| Formula | Symmetry | System | experiment | Method | Remark | Electron effective mass [m_e] |
|---|---|---|---|---|---|---|
| C12H8AgN5O3 | No. 5 | - | - | rVV10 | doubtful | 2.65 |
| Mg2CdS2Te | Cmc21 | +1.5% biaxial strain in the (001) plane | - | PBEsol | - | 0.19 |
| Lu2Mg2O5 | No. 194 | - | - | TASK | - | 0.62 |
| HfMnCu2S4 | No. 121 | biaxially strained by +2% in the (010) plane | - | HSE06 | - | 0.58 |
| C12H24N2Te2 | No. 2 | - | - | r²SCAN+D3(BJ) | - | 2.64 |
| TiCs2F2I4 | No. 12 | - | - | PBEsol | doubtful | 1.52 |
| Sr3Al3Ge2TaO14 | P321 | - | - | r²SCAN-L | - | 0.49 |
| ZrCaSeO6 | No. 149 | - | - | HSE06 | - | 0.56 |
| LaLu2NbO7 | Cmcm | - | - | PBEsol | doubtful | 2.04 |
| Sr4ZnCdGe4O2S12 | P-4 | - | - | r2SCAN | - | 0.29 |
| GeH3BCl5NSi | P21/m | at 1 GPa | - | HSE06+D3(BJ) | - | 2.29 |
| scheelite-type calcium molybdate | No. 88 | - | - | PBEsol | - | 2.58 |
| SnMgSe2 | Pmc21 | on the lattice of PbMgSe2 | - | r2SCAN | doubtful | 0.52 |
| Cd3Mg3S4Se2 | No. 156 | biaxially strained by -1.5% in the (0001) plane | - | HSE06 | - | 0.21 |
| BiInTe | No. 62 | - | - | PBEsol | doubtful: the gap is so narrow that the bands may be inverted | 0.20 |
| AsOFCl2 | No. 14 | external pressure of 1 GPa | - | r²SCAN+D3(BJ) | - | 0.85 |
| SnGeSTe | No. 6 | +3% strain applied along the [010] axis | - | PBEsol | - | 0.22 |
| LuGe3O6H3 | R3m | - | - | r2SCAN | - | 0.87 |
| C14H14Cl2N2OZn | No. 2 | external pressure of 2 GPa | - | rVV10 | doubtful: the cell isn't fully relaxed | 6.29 |
| NiSe5SF2 | No. 1 | - | - | r²SCAN+rVV10 | doubtful: two programs disagree under rev-vdW-DF2 | 1.18 |
| HgK4P2 | No. 166 | - | - | GLLB-SC | - | 0.38 |
| C10H8I2N2Pt | No. 15 | external pressure of 0.5 GPa | - | LDA | doubtful | 2.43 |
| InGaP2 | P3m1 | -1.5% biaxial strain in the (0001) plane | InGaP2 (alloy, F-43m): electron mass = 0.092 m_e (film, optically detected cyclotron resonance) | GLLB-SC | - | 0.19 |
| AlTlPo2 | No. 140 | - | - | r2SCAN | - | 0.32 |
| C20H18 | No. 5 | biaxially strained by +1.2% in the (001) plane | - | HLE16 | - | 4.35 |
| CdSb2S4 | No. 166 | - | - | rSCAN | - | 0.25 |
| MgSiO3 post-perovskite | Cmcm | +2.4% uniaxial strain along [100], other dimensions held | - | r²SCAN+D3(BJ) | - | 0.39 |
| CdHfN2 | P3m1 | - | - | r2SCAN | - | 0.23 |
| C6H8O4 | No. 1 | biaxially strained by +3.6% in the (010) plane | - | SCAN+rVV10 | doubtful | 3.09 |
| Bi2Na2O2SSe | No. 99 | - | - | LDA | - | 0.23 |
| carbon dioxide | No. 136 | external pressure of 2 GPa | - | HISS | - | 0.74 |
| Al3InSbAs3 | No. 156 | - | - | HSE06 | - | 0.12 |